Computed values

At the WC level, ordered In0.5Ga0.5 [Cmmm] shows a DOS near EF (about ±0.4 eV) of 0.427 states/eV per atom.
According to PBEsol, MnWN2 [P63/mmc] has an a-axis length of 2.829 angstrom and a c lattice constant of 10.59 angstrom. When it is measured, a = 2.922, c = 10.897 Å (β, X-ray powder diffraction).
At the EAM (force field) level, Ag6Al [I4/mmm] (remark: without LO-TO splitting) shows a highest Γ-point phonon frequency of 243 cm-1.
According to PBEsol, nickel on the tantalum site (NiTa) (site 1 of 2) in 4Hb-tantalum disulfide (25% Ni) has a DOS near EF (about ±0.4 eV) of 0.484 states/eV per atom, a total spin moment per cell of 0.000 μB and a maximum local spin moment of 0.000 μB.
At the HISS level, a two-dimensional crystal of Mg2Ga2S2Se3 [P-3m1] (2 layers) shows a calculated electronic band gap of 2.12 eV.
At the HISS level, titanium trialuminide [I4/mmm] shows a DOS near EF (about ±0.4 eV) of 0.269 states/eV per atom.
According to PBEsol, the (100) surface of SrHfPt [P4/nmm] (9.3 Å film) has a surface energy γ of 1.22 J m-2.
At the HSE06 level, copper on the zinc site (CuZn) (site 2 of 2) in BeZnTe2 [Cm] (1 in 8) shows a calculated max. energy gap near EF of 2.525 eV and a calculated electronic gap between occupied and empty levels of 0.000 eV.
According to r²SCAN, FeCoNi6B4 [Amm2] has a DOS near EF (about ±0.4 eV) of 0.675 states/eV per atom, a spin polarization near EF of -29.49 % and a maximum local spin moment of 2.470 μB.
According to r²SCAN, tin on the arsenic site (SnAs) in MgHgSi2As4 [I-4] (1 in 20) has an a-axis length of 5.932 angstrom, a c lattice constant of 10.93 angstrom, a mean distance between the dopant and its 4 nearest neighbours of 2.662 angstrom and a volume change per atom of 1.475 %.
At the HSE06 level, the (110) surface of Ta2SnO6 [C2/m] (10.6 Å film) shows an ionisation energy of 7.84 eV.
According to HSE06, platinum on the copper site (PtCu) in MgTiCu4In2 [P4/mmm] (1 in 16) has a substitution energy of -1.64 eV.
At the HSE06 level, LuBiO3 [R3c] shows an a-axis length of 5.996 angstrom, a c lattice constant of 15.16 angstrom, a mass density of 9.119 g/cc, a mean nearest-neighbour distance of 2.170 angstrom and a minimum atomic pair distance r_min of 2.168 angstrom.
At the HSE12s level, a neutral molybdenum vacancy (VMo) (site 1 of 3) in TaMo3S7Te [P3m1] (36-atom cell) shows a DOS near EF (about ±0.4 eV) of 0.268 states/eV per atom.
At the PBEsol level, a neutral Cr-on-V antisite (8-fold site) in V4W3Cr [P4/mmm] (32-atom cell) shows a DOS near EF (about ±0.4 eV) of 0.847 states/eV per atom.
According to BLYP, the (110) surface plane of YPt2Ge [Pnma] (7.6 Å film) has a DOS near EF (about ±0.2 eV) of 0.441 states/eV per atom.
According to r²SCAN, the (001) surface plane of ScFe4P2 [P42/mnm] (3.5 Å film) has a WF of 3.97 eV.
At the OFR2 level, a neutral titanium vacancy (VTi) in HfTi4N4 [I4/m] (36-atom cell, from the pure elements) (remark: doubtful: it includes the strain energy of another functional's geometry) shows a formation energy of 3.29 eV.
At the HSEsol level, a neutral Si vacancy (4-fold site) in Ca2Ni4InSi3 [P-4m2] (30-atom cell) shows a DOS near EF (about ±0.4 eV) of 0.419 states/eV per atom.
According to r2SCAN+D3(BJ), a neutral sulfur vacancy (VS) (site 4 of 5) in Hf2TaS5Te [P3m1] (36-atom cell) has a DOS near EF (about ±0.4 eV) of 0.422 states/eV per atom.
At the r²SCAN level, the (110) surface plane of Ru2PtGa3 [P4/mmm] (8.6 Å film) shows a WF of 4.92 eV.
At the PBEsol level, zirconium on the tantalum site (ZrTa) in Ti3TaRu2 [P4/mmm] (1 in 4) shows a DOS near EF (about ±0.4 eV) of 0.651 states/eV per atom.
At the CAM-B3LYP level, tungsten on the hafnium site (WHf) in hafnium oxide [P42/nmc] (12.5% W) shows a calculated max. energy gap near EF of 6.078 eV, a calculated electronic gap between occupied and empty levels of 6.078 eV, a total spin moment per cell of 2 μB and a maximum local spin moment of 1.144 μB. Experiment gives undoped HfO2 (monoclinic, P21/c) a band gap of 5.54 eV (single crystal, optical measurement quoted from earlier work).
At the r2SCAN+SOC level, zirconium on the scandium site (ZrSc) (next to 9 Ag and 1 Au) in Sc2AuAg3 [P4mm] (1 in 8) shows a DOS near EF (about ±0.4 eV) of 0.369 states/eV per atom.
At the r2SCAN+rVV10 level, a neutral Te-on-Co antisite (next to 2 Br and 4 Te) in Co2Te2ClBr [Pmm2] (24-atom cell, from the pure elements) shows a formation energy of 1.50 eV.
According to PBEsol, the (11-20) surface plane of B4PAs2Sb [R3m] (5.1 Å film) has a surface energy γ of 1.50 J m-2.
At the HSE06 level, the (11-20) surface plane of CuTiGe [P63mc] (4.1 Å film) shows a calculated electronic band gap of 0.00 eV.
According to HISS, the (010) surface plane of CoCu4Al5 [C2/m] (8.0 Å film) has a WF of 4.76 eV.
According to HSE06, a neutral molybdenum vacancy (VMo) (site 5 of 6) in NbMo11Al4 [Amm2] (32-atom cell, from the pure elements) (remark: doubtful: it includes the strain energy of another functional's geometry) has a formation energy of 4.26 eV.
According to BEEF-vdW, Ru4Ir4Ni [I4/mmm] (remark: doubtful: it includes the strain energy of another functional's geometry) has a ΔHf of 0.01 eV atom⁻¹.
According to r²SCAN, Ag4CuNiAl2Te8 [C2] (remark: doubtful: it includes the strain energy of another functional's geometry) has an enthalpy of mixing ΔH_mix from the I-4 end members Ag2CuAlTe4 and Ag2NiAlTe4 of -1.676 meV/atom.
According to HSE06, lead on the antimony site (PbSb) (site 4 of 6) in a sheet of Sb2SSeTe (1 in 18) (remark: doubtful: the cells may differ in a second way, such as a distortion that only some of them made, so their differences needn't come from the stated change) has a calculated max. energy gap near EF of 1.112 eV.